Simulation summary

compound	space group	system	experiment	method	remark	result
omeiite (OsAs2)	Pnnm	under biaxial strain of +1.5% in the (010) plane	-	PBEsol	without LO-TO splitting	highest zone-center phonon frequency 317 cm-1
Sn5SbAs6	Cm	under biaxial strain of -0.5% in the (100) plane	-	PBE	-	calculated band gap 0.00 eV
α-quartz SiO2	-	under biaxial strain of -2% in the (0001) plane	unstrained SiO2 (quartz, P3121): static permittivity = 4.5 (at 1.8 GHz)	PBEsol	-	static dielectric constant 4.7
AlIn	R-3m	-	-	PBE	-	formation energy 0.19 eV/atom
Na3Cr6Ag2O12	P-1	-	-	PBE+U	-	lattice constant a 6.084 Å; lattice constant b 7.029 Å; lattice constant c 7.201 Å
FeCl2	C2/m	uniaxial strain ∥ [010]: +1%	unstrained FeCl2 (R-3m): saturation moment per atom = 1.467 μB (single crystal, in a saturating field, 4.2 K, saturation magnetisation above the metamagnetic transition)	PBEsol	not the ground state	net magnetic moment 0.00 μB/atom
Ba3Mg2Bi3	P-4m2	external pressure of 6 GPa	-	PBE+D3	doubtful: the average over energy may be far from the value at the Fermi level itself, and can even change the other way	density of states within about 0.2 eV of the Fermi level 0.384 states/eV per atom
KScNb2O6	P4/mmm	-	-	MACE-MPA-0 (machine-learned potential)	-	elastic constant C11 327.9 GPa; elastic constant C12 106.6 GPa; elastic constant C13 94.67 GPa; elastic constant C33 376.0 GPa; elastic constant C44 -163.1 GPa
tetragonal Ruddlesden-Popper Sr3Hf2O7	I4/mmm	at 3 GPa	-	r2SCAN	-	mean electron effective mass 0.50 m_e
CoCl2	P-3m1	cell parameters taken from CoBr2	-	rVV10	without LO-TO splitting	highest zone-center phonon frequency 220 cm-1
WVN2	P63/mmc	-	-	PET-OMat-S (machine-learned potential)	-	elastic constant C44 269.0 GPa
NiMgTi2O6	R3	-	-	PBEsol	-	net magnetic moment 0.20 μB/atom
Ti4WN5	Immm	-	-	rev-vdW-DF2	doubtful: it includes the strain energy of another functional's geometry	formation energy -1.58 eV/atom
SnGeSi2O8	C2	uniaxial strain ∥ [100]: +2%	-	PBE	-	longest distance from O to its first shell of neighbours 1.771 Å; mean transverse strain -0.350 %
SiGe5	I-4m2	-	-	PBEsol	-	volume 22.2 Å³/atom
CdZnSeTe	Pm	-	-	Stillinger-Weber (force field)	-	energy relative to the Pmm2 order 6.980 meV/atom